Calculated properties

DFT-PBE gives tantalum molybdenum nitride (TaMoN2) (space group P-6m2) a formation energy of -0.70 eV per atom.

DFT-PBEsol predicts that ordered ZnGe0.5Si0.5N2 (space group P2_1) (+3% biaxial strain in the (001) plane, other dimensions held) (remark: doubtful) has a hole mass (harmonic mean over directions) of 0.671 m_e.

HSE06@PBE predicts that Ga2PAs (space group Cm) (+1.6% uniaxial strain along [001], other dimensions held) has a calculated smallest direct gap of 1.674 eV. Experiment gives GaP0.5As0.5 (alloy, F-43m) a smallest direct gap of 2.04 eV (polycrystal, 1e+17 carriers per cm³, 300 K, electroreflectance).

PET-OMat-S (machine-learned potential) predicts that GeMo3C3Sn (space group P3m1) has a formation energy of 0.55 eV per atom.

r2SCAN+rVV10 gives the Fe-Al compound Fe3Al (space group Fm-3m) a net magnetic moment of 1.75 μB per atom. When Fe3Al (Fm-3m) is measured, the saturation moment per atom is 1.3 μB.

MACE-MPA-0 (machine-learned potential) predicts that tin zirconium oxide (SnZrO3) (space group Pm-3m) has a bulk modulus of 159 GPa.

r2SCAN+D3(BJ) predicts that AsI3 (space group R-3) (at 1 GPa) (remark: doubtful) has a longest distance from As to its first shell of neighbours of 2.966 Å and a change in volume of -8.501 %.

r2SCAN+rVV10 predicts that PbBrI (space group P3m1) (+1.6% biaxial strain in the (0001) plane) (remark: without LO-TO splitting) has a highest zone-center phonon frequency of 117 cm⁻¹.

DFT-PBE gives BiMnO2S (space group P4mm) a net magnetic moment of 0.80 μB per atom.

DFT-r2SCAN gives gallium indium phosphide (Ga2InP3) (space group P3m1) (-0.75% biaxial strain in the (0001) plane) a mean electron effective mass of 0.12 electron masses.

optB86b-vdW gives VAlO3 (space group R-3) (-4.5% biaxial strain in the (0001) plane) a net magnetic moment of 0.20 μB per atom.

DFT-PBE predicts that normal spinel In2MgO4 has a density of 5.696 g/cm³, a mean distance to the nearest neighbour of 2.096 Å, a lattice constant a of 9.051 Å and a mean distance from the Mg site to its 4 nearest neighbours of 2.049 Å. When In2MgO4 (Fd-3m) is measured, a = 8.83 Å (H1_1 (spinel type), diffraction).

DFT-PBE gives ordered Hf0.25Ti0.25Zr0.5S2 (space group C222) a lattice constant a of 7.092 Å, a lattice constant b of 11.11 Å, a lattice constant c of 7.093 Å, a density of 3.954 g/cm³, a mean distance to the nearest neighbour of 2.477 Å and a shortest distance from Hf to its first shell of neighbours of 2.513 Å.

WC gives ordered Mg0.5Zn0.5O (space group Cm) (Cm order with 50% unlike pairs) a volume of 12.0 Å³ per atom.

HSE06@PBE gives CsKClI (space group R3m) a calculated band gap of 4.71 eV.

PET-OMAD-S+D3(BJ) (machine-learned potential) gives ordered ZnS0.5Se0.5 (space group R3m) (+1.5% uniaxial strain along [1-100]) an energy relative to the unstrained cell of 1.271 meV/atom and a uniaxial stress, positive in tension of 1.331 GPa.

rSCAN predicts that RhNiCu (space group I4mm) has a net magnetic moment of 0.53 μB per atom.

modified Tersoff (force field) predicts that hexagonal diamond Si (+1.6% uniaxial strain along [0001]) (remark: without LO-TO splitting) has a highest zone-center phonon frequency of 613 cm⁻¹. In experiments on unstrained Si (4-layer polytype, P63/mmc), the highest zone-centre phonon is 516 cm⁻¹ (powder, Raman at room temperature).

DFT-PBE gives manganese iridium nitride (Mn3IrN) (space group Pm-3m) (+1% biaxial strain in the (001) plane, other dimensions held) (remark: doubtful) a density of states within about 0.2 eV of the Fermi level of 1.362 states/eV per atom, an energy relative to the unstrained cell of 5.734 meV/atom and a mean in-plane stress, positive in tension of 7.271 GPa.

GFN1-xTB (tight binding) gives ordered Sn0.25Si0.75 (space group P-4m2) (on the lattice of GeSi3) an elastic constant C11 of 155.6 GPa, an elastic constant C12 of 80.11 GPa, an elastic constant C13 of 99.52 GPa, an elastic constant C33 of 140.8 GPa and an elastic constant C44 of -25.88 GPa.

LAK predicts that yttrium aluminum nitride (YAlN2) (space group P3m1) has a volume of 14.5 Å³ per atom.

SCAN predicts that the Ta-Cr compound TaCr2 (space group P6_3/mmc) (remark: doubtful: it includes the strain energy of another functional's geometry) has a formation energy of -0.07 eV per atom. Experimentally, TaCr2 (Fd-3m) has a formation enthalpy of -26.99 kJ/mol, or -0.09323 eV/atom (298 K, heat capacity combined with earlier thermochemical measurements).

mBJ predicts that bismuth gallium aluminum sulfide (Bi2Ga2Al2S9) (space group Pbam) has a mean electron effective mass of 0.41 electron masses.

DFT-PBEsol predicts that rocksalt CeO has a volume of 14.8 Å³ per atom.

DFT (LDA) predicts that r-BN (space group R3m) has an elastic constant C33 of 29.92 GPa, an elastic constant C44 of 6.44 GPa and a Poisson's ratio (Hill average) of 0.220. When BN (cubic, F-43m) is measured, the Poisson's ratio is 0.15.

SevenNet-0 (machine-learned potential) gives low quartz (SiO2) a shear modulus (Hill average) of 43.27 GPa, a Young's modulus (Hill average) of 91.54 GPa, an elastic constant C11 of 82.43 GPa, an elastic constant C12 of -0.80 GPa, an elastic constant C13 of 13.55 GPa and an elastic constant C33 of 96.77 GPa. When SiO2 (P3221) is measured, the shear modulus is 44.3 GPa (295 K, Voigt-Reuss-Hill average of measured elastic constants), the Young's modulus is 95.6 GPa (single crystal, Hill average of measured single-crystal constants), the C11 is 86.8 GPa (quartz, trigonal, single crystal, 298 K), the C12 is 6.99 GPa (α-quartz, single crystal, 298 K), the C13 is 11.91 GPa (quartz, trigonal, single crystal, 298 K) and the C33 is 105.75 GPa (α-quartz, single crystal, 293 K, ultrasonic).

DFT-PBEsol gives vanadium niobium oxide (VNbO4) (space group Cmmm) (no spin) a volume of 10.6 Å³ per atom.

CHGNet 0.3.0 (machine-learned potential) predicts that RuWO5 (space group Amm2) has a volume of 13.5 Å³ per atom.

LAK gives a 2D sheet of ordered In0.5Ga0.5Se (on the lattice of InGaS2) (remark: doubtful) an ionization potential of 5.61 eV.

PBE+rVV10L gives PbGeTi2O6 (space group I4mm) (-3% biaxial strain in the (001) plane, other dimensions held) (remark: doubtful) a mean electron effective mass of 1.21 electron masses.

DFT-PBE predicts that PbBaGe2O6 (space group P4/mmm) has a volume of 12.5 Å³ per atom.

rigid-ion Morse (force field) predicts that Sc2CaSi2O8 (space group P-3c1) has a volume of 14.7 Å³ per atom.